Calculated properties

crystal; space group; case; functional; remark; result; experimental value
monoclinic InGa₂Te₂Se; Cm, #8; two-dimensional crystal, layer number N = 1; r²SCAN+D3(BJ); -; ionization potential (IP) 5.27 eV; -
tetragonal LaZrSi; P4/nmm, #129; (100) surface plane, film thickness 8.5 Å; DFT (r2SCAN); -; surface energy γ 1.23 J/m²; -
trigonal Mo₂CrRuN₄; P-3m1, #164; (10-10) surface plane, film thickness 4.9 Å; DFT (r2SCAN); -; average DOS within approximately ±0.2 eV of the Fermi level 0.671 states/eV per atom; -
tetradymite-type Sb₂SeTe₂; -; -; r²SCAN+D3(BJ); -; "cell length a 4.197 Å; c 30.37 Å"; a = 4.178, c = 29.896 Å (rhombohedral tetradymite, 300 K, hexagonal setting, powder XRD)
hexagonal HfOsAs; P-62m, #189; (10-10) surface plane, film thickness 11.3 Å; DFT (r2SCAN); -; average DOS within approximately ±0.2 eV of the Fermi level 0.444 states/eV per atom; -
La2Cu4GeP3; P-4m2; -; DFT-PBEsol; -; volume 16.4 Å3/atom; -
tetragonal MgHfPt₂Sb₂; I-42d, #122; -; DFT (r2SCAN); -; heat of formation -0.96 eV/atom; -
rhombohedral La₈SbAs₄S₃; R-3m, #166; -; DFT (r2SCAN); -; bulk elastic modulus 71 GPa; -
monoclinic ScGa₄Al₃N₈; Cm, #8; -; DFT (LDA); -; "calculated largest gap near EF 2.755 eV; calculated energy gap between occupied and unoccupied states 2.755 eV"; -
tetragonal ordered Hf₀.₅Ti₂.₅Si₂; P4/m, #83; -; PET-MAD-S 1.6 (machine-learned potential); -; volume 15.7 Å3/atom; -
SrO2; C2/c; (010) surface, 5.7 Å film; DFT (r2SCAN); -; calculated energy gap 1.80 eV; -
ZrNi2Si2; I4/mmm; Au substituting for Si, 1 in 10; DFT-PBEsol; -; average DOS within approximately ±0.4 eV of the Fermi level 0.656 states/eV per atom; -
cubic Mg₇In; Fm-3m, #225; lead replacing indium (Pb(In)), substituted fraction x = 1/8; DFT (LDA); -; average DOS within approximately ±0.4 eV of the Fermi level 0.424 states/eV per atom; -
TiV2Sn; P42/mmc; -; PET-MAD-S 1.6 (machine-learned potential); doubtful: the cell is unstable against strain in DFT; "Hill shear modulus 38.27 GPa; polycrystalline Young's modulus (Hill) 105.1 GPa; single-crystal elastic constant C11 228.9 GPa; single-crystal elastic constant C12 89.91 GPa; single-crystal elastic constant C13 111.3 GPa; single-crystal elastic constant C33 171.8 GPa"; -
γ-ZrH; -; (101) surface plane, film thickness 8.1 Å; DFT (r2SCAN); -; average DOS within approximately ±0.2 eV of the Fermi level 0.783 states/eV per atom; -
monoclinic Tl₂TeCl₂Br₄; C2/m, #12; (110) surface plane, film thickness 11.9 Å; DFT (r2SCAN); -; surface energy γ 0.05 J/m²; -
A15 Nb₃Rh; -; -; optB88-vdW; -; average DOS within approximately ±0.4 eV of the Fermi level 0.946 states/eV per atom; -
Fe3GaAl; R-3m; (10-11) surface, 8.3 Å film; DFT-PBEsol; -; surface energy γ 2.08 J/m²; -
trigonal BaBePH; P3m1, #156; (11-20) surface plane, film thickness 17.9 Å; HISS; -; electron affinity χ 1.87 eV; -
trigonal Sr₃PdSn₃Bi₂; P31m, #157; neutral tin on the bismuth site (Sn(Bi)), 27-atom host supercell, chemical potentials taken from the elemental phases; DFT-PBEsol; -; formation enthalpy 0.17 eV; -
orthorhombic TiBi₂; Fddd, #70; (100) surface plane, film thickness 8.6 Å; hybrid DFT (HSE06); -; workfunction 4.26 eV; -
La2Pt4CuSi3; C222; neutral Si vacancy (5-fold site), 40-atom cell; vdW-DF3-opt1; -; average DOS within approximately ±0.4 eV of the Fermi level 0.529 states/eV per atom; -
ZrTiN; C2/m; -; HSE12s; -; average DOS within approximately ±0.2 eV of the Fermi level 0.545 states/eV per atom; -
NiGeO3; R-3; (11-20) surface, 7.4 Å film; DFT (r2SCAN); -; magnetic moment per atom 0.40 μ_B/atom; -